Simulation summary

Crystal & Space group & System & Theory & Remark & Result & observed \\
\hline
ordered MoSe$_{0.25}$S$_{1.75}$ & Cm & biaxial ε$_∥$ = +0.75%, (001) plane & MACE-MPA-0+D3(BJ) (machine-learned potential) & - & average volume per atom 18.2 Å3/atom & - \\
IrNa$_4$O$_4$ & I4/m & P = 15 GPa & PET-OMAD-S (machine-learned potential) & - & frequency of the lowest Γ-point optical mode (negative values denote imaginary frequencies) 173.9 cm⁻¹ & - \\
Ba2ZrTiO6 & P4/mmm & -1.5% uniaxial strain along [110] & revPBE & - & theoretical band-gap energy 1.86 eV & unstrained Ba2ZrTiO6 (alloy, Pm-3m): band gap 3.3 eV (diffuse reflectance) \\
MnHgSSe & Cm & +4.5% biaxial strain in (001), no Poisson relaxation & DFT (LDA) & - & magnetic moment per atom 0.00 μ_B/atom & - \\
GaInNSb & P3m1 & - & DFT-PBE & - & average volume per atom 22.4 Å3/atom & - \\
W$_2$Nb$_2$ZrHf & Pmma & - & DFT (LDA) & doubtful & average DOS within approximately ±0.4 eV of the Fermi level 0.865 states/eV per atom & - \\
ordered W$_{0.5}$Mo$_{0.5}$S$_2$ & C2/m & P = 6 GPa & PBE+D3(BJ) & - & theoretical minimum vertical band gap 1.450 eV & W0.5Mo0.5S2 (alloy, P63/mmc) at ambient pressure: smallest direct gap 1.85 eV (photoluminescence) \\
Ni$_3$PdGe$_4$ & Pm & ε_[100] = -2.4%, uniaxial & revPBE & - & average volume per atom 14.8 Å3/atom & - \\